Calculated properties

Cd₂SbAs (P2₁/c), temperature: 300 by r2SCAN+rVV10 => phonon thermal conductivity along the c axis at 300 K from r2SCAN Boltzmann transport calculations 0.80 W/mK
PbSn2O5 (Pbam), wavelength: 355, thickness: 2000, diameter: 80, bias: 5, gap: HSE06, bands: semilocal by HSE06, with r2SCAN's spin-orbit correction => computed energy gap of the photodiode's absorbing layer 2.58 eV
MgNb2O6 (Pbcn) by r²SCAN => volume per atom 11.3 Å³ per atom; vs observed: volume 11.31 Å³/atom (diffraction)
PtS2 (Fd-3m) by r2SCAN+rVV10 => shear modulus of elasticity 31 GPa, Young's modulus 79 GPa
MoO₃ (P6₃) by HSEsol => ε(0) 15.0; vs observed: MoO3 (Pnma): static permittivity 17 (at 1 kHz)
Ba₂HgB₂O₆ (C2/m) by r2SCAN0 => ε_inf 3.31, lowest zone-center optical phonon frequency -51 1/cm, highest zone-centre vibrational frequency including the LO shift 1421 1/cm
BeZn8As6 (Cmm2) by HSE06 => computed min. direct gap 0.60 eV
Sc2O2Te (C2/c) by r²SCAN => volume per atom 17.0 Å³ per atom
NbZrAcO₆ (P3̄1c) by r²SCAN (remark: without LO-TO splitting) => highest optical phonon frequency at Γ 717 1/cm
V₃Ta₃Ti₂O₁₆ (P1̄) by HSE06 => computed min. direct gap 2.42 eV
V₃Hf₂CsO₁₂ (R3̄c) by r2SCAN+U => mass density 4.53 g/cm³, energy relative to the most stable decomposition products -26 meV per atom
Ni2VO4F (P21/c), temperature: 300 by r2SCAN+U (remark: without scattering by spins) => largest principal value of the r2SCAN+U BTE lattice thermal conductivity tensor at 300 K 7.90 W/mK, average lattice thermal conductivity of the isotopically pure crystal at 300 K (BTE, r2SCAN+U) 6.45 W/mK, r2SCAN+U phonon thermal conductivity in the a direction at 300 K from Boltzmann transport theory 6.18 W/mK, b-axis lattice thermal conductivity κ_l at T = 300 K from Boltzmann transport theory at the r²SCAN+U level 5.17 W/mK, lattice thermal conductivity along the c axis at 300 K (BTE, r2SCAN+U) 7.48 W/mK